{"formula": "rhodochrosite (MnCO₃)", "sg": "No. 167", "experimental value": "ordered moment 5 μB (calcite, for Mn)", "xc": "HSE06+D3", "remark": "D3 may have made this false", "Mn spin moment [μB]": 4.30}
{"formula": "LiMgVO4", "sg": "Cmcm", "experimental value": "a = 5.628, b = 8.612, c = 6.238 Å (293 K, diffraction, on the paper's own axes)", "xc": "r2SCAN+D3", "lattice constant a [Å]": 5.597, "unit-cell parameter b [Å]": 8.533, "lattice constant c [Å]": 6.183}
{"formula": "C15 LaRu₂", "sg": "No. 227", "experimental value": "a = 7.702 Å (cubic Laves phase, MgCu2 type)", "xc": "vdW-DF2", "lattice constant a [Å]": 7.945}
{"formula": "ZnSO₄·7H₂O", "sg": "No. 19", "experimental value": "formation enthalpy -1.181 eV/atom (goslarite, 298 K)", "xc": "HSEsol", "formation enthalpy [eV per atom]": -1.25}
{"formula": "BaAl₄Se₇", "sg": "No. 7", "xc": "revPBE", "formation enthalpy [eV per atom]": -1.07}
{"formula": "CaSi₂B₂O₈", "sg": "No. 62", "experimental value": "refractive index 1.633 (danburite, at 589 nm), size of the birefringence 0.006 (danburite, single crystal, at 589 nm, approximate, yellow natural gem)", "xc": "r2SCAN0", "remark": "of the electrons alone, at long wavelengths", "real part of the refractive index": 1.60, "Δn": 0.00507}
{"formula": "Yb", "sg": "No. 225", "experimental value": "Yb (fcc, Fm-3m): longitudinal speed of sound 1820 m/s; Yb (phase not stated): Debye temperature 120 K (low-temperature limit, approximate)", "xc": "revTPSS", "speed of sound for longitudinal waves [km/s]": 2.06, "transverse sound velocity v_t [km/s]": 1.15, "θ_D [K]": 104}
{"formula": "rock-salt BaO", "sg": "Fm-3m", "experimental value": "C44 35.5 GPa (single crystal, 293 K, ultrasonic)", "xc": "vdW-DF2", "elastic constant C33 [GPa]": 115, "elastic constant C44 [GPa]": 36.0, "elastic constant C66 [GPa]": 36.0}
{"formula": "1T-VSe2", "sg": "P-3m1", "xc": "revTPSS", "remark": "the same as without the splitting, since it is a metal in revTPSS", "ω_max(Γ) with LO-TO splitting [cm⁻¹]": 346}
{"formula": "CsYZnSe₃", "sg": "No. 63", "case": "using the r2SCAN-rVV10 relaxed structure", "experimental value": "band gap 2.29 eV (orthorhombic, single crystal, (001) face)", "xc": "hybrid DFT (HSE06)", "computed bandgap energy [eV]": 3.05}
{"formula": "magnesiochromite (MgCr₂O₄)", "experimental value": "formation enthalpy -426.3 kcal/mol (298 K)", "xc": "LAK", "formation enthalpy [eV per atom]": -2.72}
{"formula": "NaCeP₂Se₆", "sg": "No. 14", "experimental value": "volume 25.52 Å³/atom (293 K, diffraction)", "xc": "vdW-DF-cx", "volume [Å3/atom]": 24.8}
{"formula": "skutterudite LaRu₄P₁₂", "xc": "LAK", "formation enthalpy [eV per atom]": -0.67}
{"formula": "HoPt₃", "sg": "No. 221", "experimental value": "a = 4.058 Å (ordered Cu3Au type)", "xc": "DFT (r2SCAN)", "lattice constant a [Å]": 4.076}
{"formula": "CoSn-type RhPb", "experimental value": "volume 20.61 Å³/atom (diffraction)", "xc": "DFT (r2SCAN)", "volume [Å3/atom]": 21.1}
{"formula": "NdAlO3", "sg": "R-3c", "xc": "DFT (PBEsol)", "remark": "4f levels left out", "computed bandgap energy [eV]": 4.30}
{"formula": "Cu3SbSe4", "sg": "I-42m", "xc": "DFT (r2SCAN)", "incompressibility [GPa]": 66}
{"formula": "zinc-blende InAs", "sg": "No. 216", "experimental value": "refractive index 3.5 (at 4000 nm)", "xc": "HSEsol", "remark": "of the electrons alone, at long wavelengths", "real part of the refractive index": 3.48, "Δn": 0.000}
{"formula": "galena (PbS)", "experimental value": "C44 25 GPa (single crystal)", "xc": "vdW-DF2", "elastic constant C33 [GPa]": 107, "elastic constant C44 [GPa]": 19.1, "elastic constant C66 [GPa]": 19.1}
{"formula": "K₂FeGe₃Se₈", "sg": "No. 4", "xc": "PBE+D3", "remark": "D3 may have made this false", "formation enthalpy [eV per atom]": -0.53}
{"formula": "Zr₅Ge₃", "sg": "No. 193", "xc": "optB86b-vdW", "magnetic moment [Bohr magnetons per atom]": 0.00}
{"formula": "cubic FeS₂", "experimental value": "C44 106.8 GPa (pyrite, single crystal, 301 K)", "xc": "PBE+D3", "elastic constant C33 [GPa]": 437, "elastic constant C44 [GPa]": 121, "elastic constant C66 [GPa]": 121}
{"formula": "hcp Mg", "experimental value": "volume 23.24 Å³/atom (diffraction)", "xc": "LAK", "volume [Å3/atom]": 22.3}
{"formula": "WB₄", "sg": "No. 194", "xc": "r2SCAN0", "lattice constant a [Å]": 2.938, "lattice constant c [Å]": 10.900}
{"formula": "YCu", "sg": "No. 221", "xc": "BLYP", "volume [Å3/atom]": 21.9}
{"formula": "SrHI₃O₉", "sg": "No. 14", "xc": "r2SCAN, corrected for spin-orbit coupling", "computed bandgap energy [eV]": 3.64}
{"formula": "Ba₂V₂Te₂O₁₁", "sg": "No. 11", "experimental value": "volume 16.18 Å³/atom (293 K, diffraction)", "xc": "BLYP", "volume [Å3/atom]": 18.0}
{"formula": "Ce2O3", "sg": "P-3m1", "xc": "vdW-DF3-opt2", "magnetic moment [Bohr magnetons per atom]": 0.40}
{"formula": "Nb₅Si₃", "sg": "No. 140", "experimental value": "a = 6.571, c = 11.889 Å (α, Cr5B3 type)", "xc": "OFR2", "lattice constant a [Å]": 6.565, "lattice constant c [Å]": 11.848}
{"formula": "rutile NiF₂", "experimental value": "ordered moment 2 μB (tetragonal, for Ni, 23 K)", "xc": "PBE+U", "Ni spin moment [μB]": 1.76}
{"formula": "Cs₂HgSn₃Se₈", "sg": "No. 19", "experimental value": "band gap 1.96 eV (orthorhombic)", "xc": "optB86b-vdW", "computed bandgap energy [eV]": 0.86}
{"formula": "Tl₂TeBr₆", "sg": "No. 128", "experimental value": "optical gap 2.06 eV (optical)", "xc": "r2SCAN+rVV10, corrected for spin-orbit coupling", "computed bandgap energy [eV]": 2.04}